Computed values

| formula | symmetry | case | theory | result | measured |
|---|---|---|---|---|---|
| δ-SrSiO3 | - | - | an estimate of Ce³⁺'s light (PBEsol ΔSCF and a learned potential's force constants, scaled to measurement) | estimated Ce³⁺ 5d→4f emission energy 3.52 eV | - |
| HfLuBa2HO5 | P4/mmm | - | r²SCAN | formation enthalpy -3.15 eV/atom | - |
| La5NSe4 | P-1 | - | r²SCAN | net spin moment 0.00 μ_B/atom | - |
| silver tungsten sulfide (Ag2W5S12) | P2 | neutral vacancy on the W sublattice, W-rich | r2SCAN+rVV10 | formation energy 2.90 eV | - |
| Ti4GaSe8Cl3 | P3m1 | - | r2SCAN+rVV10 | net spin moment 0.00 μ_B/atom | - |
| fayalite (Fe2SiO4) | - | - | HSE06 | calculated direct band gap 3.21 eV; ρ 4.40 g/cm^3; energy relative to competing phases -30 meV per atom | density = 4.4 g/cm³ (300 K) |
| CF2 | Pnma | - | r2SCAN+rVV10 | shear modulus G 17 GPa; Young's modulus E 42 GPa | - |
| InBa2Sb2F | P2_12_12_1 | (112) surface | r2SCAN+rVV10 | surface energy σ 0.66 J m⁻² | - |
| cesium gallium fluoride (CsGaF3) | Fm-3m | - | HSE06 | calculated direct band gap 5.90 eV; calculated Eg (with SOC) 5.47 eV | - |
| Co2TiGe | Fm-3m | (110) surface | r²SCAN | WF 4.38 eV | - |
| barium copper silicide (BaCuSi) | P2_13 | (210) surface | r²SCAN | surface energy σ 0.74 J m⁻² | - |
| SnCs2I6 double perovskite | - | (210) surface | r2SCAN+rVV10 | surface energy σ 0.21 J m⁻² | - |
| SrGa2(SeO3)4 | P-1 | - | r²SCAN | shear modulus G 34 GPa; Young's modulus E 86 GPa | - |
| molybdenum arsenide (Mo3As) | Pm-3n | (100) surface | r²SCAN | WF 4.21 eV | - |
| 24R-SiC | - | - | r²SCAN | formation enthalpy -0.20 eV/atom | SiC (β, cubic, F-43m): formation enthalpy = -65.3 kJ/mol (298 K) |
| strontium scandium sulfide (SrSc2S4) | Cmcm | - | r2SCAN+rVV10 | volume 21.5 Å3/atom | SrSc2S4 (Pnma): volume = 21.44 Å³/atom (diffraction) |